Calculated properties

We ran r2SCAN+U and HSE06 on Rb₂NiO₂ in I4/mmm and found that its electronic permittivity is 2.80, its ionic permittivity is 3.57, its refractive index is 1.67, its birefringence is 0.173, its reflectance below the gap is 0.063 and its electronic polarisability is 10.1 Å³ per formula unit.

When CsRe(H₃PO₄)(HPO₄)₂ in P-1 is calculated with r2SCAN and HSE06, the electronic permittivity is 2.50, the ionic permittivity is 3.74, the refractive index is 1.58, the birefringence is 0.038, the reflectance below the gap is 0.051 and the electronic polarisability is 22.3 Å³ per formula unit.

We ran r2SCAN and HSE06 on stranskiite (CuZn₂(AsO₄)₂) and found that its electronic permittivity is 3.33, its ionic permittivity is 4.79, its refractive index is 1.82, its birefringence is 0.104, its reflectance below the gap is 0.085 and its electronic polarisability is 16.2 Å³ per formula unit. When it is measured, the refractive index is 1.874 (at 589 nm, greatest principal value).

We ran r2SCAN and r2SCAN+rVV10 on Au₃NbTe₂Se₂ in Cmm2 and found that its electronic permittivity is 9.12, its ionic permittivity is 0.70, its refractive index is 3.02, its birefringence is 0.089, its reflectance below the gap is 0.253 and its electronic polarisability is 39.6 Å³ per formula unit.

We ran HSE06 on Ba₂Gd₂Si₄O₁₃ in C2/c and found that its electronic permittivity is 3.05, its refractive index is 1.75, its birefringence is 0.030, its reflectance below the gap is 0.074 and its electronic polarisability is 27.9 Å³ per formula unit.

We ran HSE06 on MgTiIrGa in F-43m and found that its electronic permittivity is 17.7, its refractive index is 4.21, its birefringence is 0.000, its reflectance below the gap is 0.379 and its electronic polarisability is 12.1 Å³ per formula unit.

We ran HSE06 on BaI₂·2H₂O in C2/c and found that its electronic permittivity is 3.36, its refractive index is 1.83, its birefringence is 0.030, its reflectance below the gap is 0.086 and its electronic polarisability is 17.8 Å³ per formula unit.

When K₂PtC₂ in P-3m1 is calculated with r²SCAN, the electronic permittivity is 6.87, the ionic permittivity is 4.34, the refractive index is 2.62, the birefringence is 1.950, the reflectance below the gap is 0.200 and the electronic polarisability is 18.7 Å³ per formula unit.